Computed values

We ran EAM (force field) on fcc Cu and found that its shear modulus (Hill average) is 47.99 GPa, its Young's modulus (Hill average) is 129.0 GPa, its elastic constant C11 is 170.1 GPa, its elastic constant C12 is 121.8 GPa, its elastic constant C44 is 75.85 GPa and its Poisson's ratio (Hill average) is 0.344. Measurements on it find a shear modulus of 48 GPa (fcc), a Young's modulus of 120 GPa (293 K, soft), a C11 of 168.4 GPa (single crystal, 300 K), a C12 of 122.1 GPa (single crystal, 298 K), a C44 of 75.6 GPa (single crystal, 293 K, adiabatic) and a Poisson's ratio of 0.34 (polycrystal, 295 K).

When CoCuGa2 (Pmn21, no. 31) is calculated with PET-OMat-S (machine-learned potential), the shear modulus (Hill average) is 40.36 GPa and the Young's modulus (Hill average) is 108.6 GPa.